Computed values

Formula, Space group, System, lab value, Functional, Remark, Theoretical electronic band gap [eV]
RbLaO2, P63/mmc, -, -, r²SCANh, -, 4.80
TiTa2V3C3, P3m1, -, -, LDA, -, 0.00
Ag2CuAsO4, P1, -, -, HISS, -, 1.58
Cs2NaInI4, P2/m, +2% (001) biaxial strain, -, r²SCANh, -, 3.50
delafossite silver aluminate, R-3m, -0.5% (0001) biaxial strain, "unstrained AgAlO2 (R-3m): optical gap = 3.6 eV (powder, diffuse reflectance)", DD-RSH-CAM, -, 3.39
ordered WSi0.5Ge1.5, Amm2, -, -, r2SCAN, -, 0.00
CaLa2SiO6, R-3, -, -, SCAN0, -, 7.17
Li2ZnCl4 (lithium tetrachlorozincate), P-42m, -, -, r²SCAN+D3(BJ), -, 5.30
MgZn2Te3, P3m1, -, -, PBEsol, -, 1.31
La2InCuSi2, P-6m2, in the La2AgCuSi2 lattice, -, SCAN, -, 0.00
Ba2OsBiO6, R-3, at p = 1.5 GPa, -, HISS, not the ground state, 2.75
TiV3, P4/nmm, -, -, r2SCAN, -, 0.00
SrCa2Sb2, P-3m1, -, -, mBEEF, -, 1.76
WSnS2Se2, P-6m2, -, -, rVV10, -, 0.00
Ti2FeIr2PtAl2, P-4m2, -, -, HSE06, -, 0.00
Y6InBiO2, Fm-3m, -, -, LDA (VWN), -, 0.00
ScSeF, P63/mmc, in the YSeF lattice, -, r2SCAN, -, 1.55
KTlS, P3m1, in the RbTlS lattice, -, HSE06, -, 2.11
Lu2PtPd, Fm-3m, -, -, r2SCAN, -, 0.00
Ge3P4, P-43m, -, -, HSE06, -, 0.77
B2CSe, I-42d, in the B2CS lattice, -, HSE06, -, 1.51
Mo2RhPt, P4/mmm, -, -, SCAN, -, 0.00
Nb2O5 (niobium(V) oxide), C2/m, uniaxial strain ∥ [001]: +1%, unstrained Nb2O5 (amorphous): band gap = 3.4 eV, HSE12s, -, 4.26
CaSnPbTe3, Imm2, -, -, GLLB-SC, -, 1.56
Co3CuAl4, P4/mmm, -, -, HSE06, -, 0.00
Mn2FeCoAl8, I4/mmm, -, -, HSE06, -, 0.00
ScSbS2, P1, -, -, r2SCAN, -, 1.15
AgCuCdSiTe4, I-4, -1% (110) biaxial strain, -, CAM-B3LYP+SOC, -, 3.26
1T-zirconium ditelluride, -, uniaxial strain ∥ [11-20]: +3%, -, r²SCAN+D3(BJ), -, 0.00
fcc copper, -, +1.5% (110) biaxial strain, "unstrained Cu (Fm-3m): band gap = 0 eV (a metal, no gap)", HSE12, -, 0.00
La6MoS12, R-3, -, -, M06-SX, -, 1.27
ordered Ga0.5Al0.5N, P-4m2, +1.6% (001) biaxial strain, -, r²SCANh, -, 3.86